When hexagonal-diamond Ge (P6_3/mmc) (+3% shear strain between [0001] and [1-100]) is calculated with r2SCANh, the computed band gap is 0.47 eV.
We ran hybrid DFT (HSE06) on Mn4Pd8MgGaBi2 (C2/m) and found that its formation energy is -0.66 eV/atom.
When HoSCl (Pmmn) (+1.5% uniaxial strain along [001]) is calculated with EV93, the magnetic moment is 1.33 μB/atom.
We ran GAM on V2Fe3Ni3 (Pmmm) (remark: doubtful) and found that its density of states within about 0.2 eV of the Fermi level is 0.660 states/eV per atom, its spin polarisation near the Fermi level is -90.33 % and its largest spin moment on one atom is 2.507 μB.
We ran PBEsol+D3(BJ) on gray As (R-3m) (-2.4% biaxial strain in the (0001) plane) (remark: doubtful: it relaxed to a cell whose proportions differ from the given one's by over 8%) and found that its volume is 19.4 Å³/atom. When unstrained As (R-3m) is measured, the volume is 21.52 Å³/atom (299 K, diffraction).
When PdInF6 (P-1) (+2.4% uniaxial strain along [100], other dimensions held) is calculated with DFT (r2SCAN), the energy relative to the unstrained cell is 0.118 meV/atom and the uniaxial stress, positive in tension is 1.000 GPa.
When FePt2Zn (P4/mmm) is calculated with N12 (remark: doubtful), the magnetocrystalline anisotropy (positive for an easy axis) is 0.136 meV/atom and the magnetocrystalline anisotropy per volume (positive for an easy axis) is 1.584 MJ/m³.
We ran DFT (r2SCAN) on ZrGe2 (P6_222) and found that its volume is 18.1 Å³/atom. As measured, ZrGe2 (Cmcm) has a volume of 17.78 Å³/atom (diffraction).
When CoPt7Si2 (I4/mmm) is calculated with PBEsol+DMFT, the largest lasting moment of a d shell in the paramagnet is 1.834 μB and the largest instantaneous moment of a d shell is 1.995 μB.
When B3N (Cmmm) is calculated with r2SCAN+rVV10, the volume is 14.7 Å³/atom.
We ran SCAN+rVV10 on La2BiAlO6 (I4/m) and found that its onset of strong absorption (10 per μm) is 3.641 eV, its reflectance at 589 nm is 17.00 %, its refractive index at 589 nm is 2.403, its extinction coefficient at 589 nm is 0.000, its refractive index at 193 nm is 2.328 and its extinction coefficient at 193 nm is 1.325.
We ran PET-OMat-S (machine-learned potential) on La8Sb3As2S3 (C2/m) and found that its volume is 30.2 Å³/atom.
We ran DFT (r2SCAN) on Fe5CoNi (Cm) (-3% biaxial strain in the (100) plane) and found that its lattice constant a is 9.402 Å, its lattice constant b is 2.756 Å, its lattice constant c is 6.149 Å, its density is 8.401 g/cm³, its mean distance to the nearest neighbour is 2.412 Å and its shortest distance from Ni to its first shell of neighbours is 2.426 Å.
When SnPb2Se3 (P-3m1) is calculated with DFT (PBEsol), the elastic constant C44 is 49.09 GPa, the Poisson's ratio (Hill average) is 0.260, the longitudinal speed of sound in a polycrystal is 3.519 km/s, the transverse speed of sound in a polycrystal is 2.005 km/s and the elastic Debye temperature is 219.2 K.
When K2CuC2O6 (Fdd2) (at 9 GPa) is calculated with DFT (r2SCAN), the computed band gap is 1.71 eV.
We ran DFT (r2SCAN) on Y3Ni2Hg3 (P-62m) and found that its computed band gap is 0.00 eV.
We ran DFT (PBEsol) on MgBeSnPbP4 (Aem2) and found that its computed band gap is 0.23 eV.
We ran DFT (PBEsol) on HfV2C2 (C2) and found that its volume is 11.9 Å³/atom.
We ran DFT (r2SCAN) on MgMnMo2O8 (P2) and found that its volume is 11.0 Å³/atom.
When AlMo5 (Cmmm) (-0.75% biaxial strain in the (010) plane) is calculated with hybrid DFT (HSE06), the density of states within about 0.2 eV of the Fermi level is 0.646 states/eV per atom, the energy relative to the unstrained cell is 1.992 meV/atom and the mean in-plane stress, positive in tension is -2.753 GPa.
When BaRu2Ga5 (Immm) is calculated with DFT (r2SCAN), the density of states within about 0.2 eV of the Fermi level is 0.493 states/eV per atom.
We ran HSE12s on TiPd2In (P4/mmm) and found that its computed band gap is 0.00 eV.
When Mn3Fe2Co2 (R3m) (+0.5% biaxial strain in the (0001) plane) is calculated with DFT (r2SCAN), the lattice constant a is 2.437 Å, the lattice constant c is 41.68 Å, the density is 9.163 g/cm³, the mean distance to the nearest neighbour is 2.400 Å, the shortest distance from Fe to its first shell of neighbours is 2.377 Å and the longest distance from Fe to its first shell of neighbours is 2.482 Å.
We ran DFT (r2SCAN) on Cd3SbBr3 (Pm-3m) (-3.6% biaxial strain in the (111) plane) and found that its density of states within about 0.2 eV of the Fermi level is 0.119 states/eV per atom, its energy relative to the unstrained cell is 16.70 meV/atom and its mean in-plane stress, positive in tension is -2.563 GPa.